Computed values

- Ni5Hf (Cmmm, #65), +1.5% biaxial strain in the (100) plane: PET-OMAD-S (machine-learned potential) (remark: without LO-TO splitting) top zone-centre optical mode 258 1/cm
- TiYGe (P4/nmm, #129), on the lattice of YZrGe: DFT (PBEsol) (remark: without LO-TO splitting) top zone-centre optical mode 246 1/cm
- HgP2 (P63/mmc): DFT-LDA (remark: doubtful: it relaxed to a cell whose proportions differ from the given one's by over 8%; without LO-TO splitting) top zone-centre optical mode 510 1/cm
- AgMgAs (P4/nmm, #129): r2SCAN meta-GGA (remark: without LO-TO splitting) top zone-centre optical mode 239 1/cm
- NbAlSr2O6 (Fm-3m, #225), +1.6% uniaxial strain along [110]: DFT (PBEsol) (remark: without LO-TO splitting) top zone-centre optical mode 830 1/cm
- W2VTi (P4/mmm, #123): DFT (PBEsol) (remark: without LO-TO splitting) top zone-centre optical mode 299 1/cm
- Ba6S5Te (C2/m, #12): HSE06 hybrid DFT (remark: without LO-TO splitting) top zone-centre optical mode 218 1/cm
- In4AlP4Bi (Imm2, #44): DFT (PBEsol) (remark: without LO-TO splitting) top zone-centre optical mode 381 1/cm
- Ga2In2PAs3 (R3m, #160), +1% biaxial strain in the (10-10) plane: PET-OMAD-S (machine-learned potential) (remark: without LO-TO splitting) top zone-centre optical mode 312 1/cm
- HfTi2C3 (Immm, #71): HSE06 hybrid DFT (remark: without LO-TO splitting) top zone-centre optical mode 699 1/cm
- Zr3SSe5 (P3m1, #156): r2SCAN+D3(BJ) (remark: without LO-TO splitting) top zone-centre optical mode 315 1/cm
- Sr2TeBr2 (R-3m, #166), +2.25% uniaxial strain along [0001], other dimensions held: rev-vdW-DF2 (remark: without LO-TO splitting) top zone-centre optical mode 158 1/cm
- Cu3Hg2Ti (P-3m1, #164): DFT (PBEsol) (remark: without LO-TO splitting) top zone-centre optical mode 221 1/cm
- Sn2CaSe3 (Immm, #71): DFT-LDA (remark: without LO-TO splitting) top zone-centre optical mode 198 1/cm
- NbCs2OF5 (I4mm, #107): DFT (PBEsol) (remark: without LO-TO splitting) top zone-centre optical mode 871 1/cm
- Al2Pt5Y (I4/mmm, #139): r2SCAN meta-GGA (remark: without LO-TO splitting) top zone-centre optical mode 354 1/cm
- HfSnO4 (C2/c), +0.75% biaxial strain in the (100) plane: DFT (PBEsol) (remark: without LO-TO splitting) top zone-centre optical mode 704 1/cm
- SnCl3 (C2/m): DFT-LDA (remark: without LO-TO splitting) top zone-centre optical mode 369 1/cm
- TlO3Cl (R3m, #160): DFT (PBEsol) (remark: without LO-TO splitting) top zone-centre optical mode 887 1/cm
- Co2RuV (P4/mmm, #123): HSE06 hybrid DFT (remark: without LO-TO splitting) top zone-centre optical mode 271 1/cm
- BiTaNa2O6 (R3, #146), -1.6% biaxial strain in the (0001) plane: DFT (PBEsol) (remark: without LO-TO splitting) top zone-centre optical mode 813 1/cm
- GaIrGe (F-43m, #216), on the lattice of CoGaGe: DFT (PBEsol) (remark: without LO-TO splitting) top zone-centre optical mode 247 1/cm
- Bi2WO6 (Aea2), -2.25% uniaxial strain along [010]: r2SCAN meta-GGA (remark: without LO-TO splitting) top zone-centre optical mode 988 1/cm [measured: unstrained Bi2WO6 (orthorhombic Aurivillius, Pca21): highest zone-centre phonon 816 cm⁻¹ (powder, 300 K, Raman)]
- Al2Cu3Mo (P4/mmm, #123): BEEF-vdW (remark: without LO-TO splitting) top zone-centre optical mode 285 1/cm
- VCu2S4 (P-42m, #111), +2.4% biaxial strain in the (001) plane, other dimensions held: r2SCAN+D3(BJ) (remark: without LO-TO splitting) top zone-centre optical mode 464 1/cm
- PtMo3Nb4 (Pmmm, #47), +4.5% biaxial strain in the (001) plane: DFT (PBEsol) (remark: without LO-TO splitting) top zone-centre optical mode 247 1/cm
- Al2Mo3TaTi4 (P4mm, #99): MACE-MPA-0 (machine-learned potential) (remark: without LO-TO splitting) top zone-centre optical mode 279 1/cm
- Sn4Ga2Pd2SrBa (Amm2, #38): DFT (PBEsol) (remark: without LO-TO splitting) top zone-centre optical mode 211 1/cm
- Ga5AsSb4 (Imm2, #44): DFT (PBEsol) (remark: without LO-TO splitting) top zone-centre optical mode 246 1/cm
- SnMgCl6 (R-3, #148): DFT (PBEsol) (remark: without LO-TO splitting) top zone-centre optical mode 300 1/cm
- Ca4TeSeF4 (Cmmm, #65), +1% biaxial strain in the (001) plane: PET-OMAD-S (machine-learned potential) (remark: without LO-TO splitting) top zone-centre optical mode 358 1/cm
- cubic double perovskite MnSr2TeO6: DFT (PBEsol) (remark: not the ground state; doubtful: the k-mesh, or the interpolation on it, may be too coarse; without LO-TO splitting) top zone-centre optical mode 610 1/cm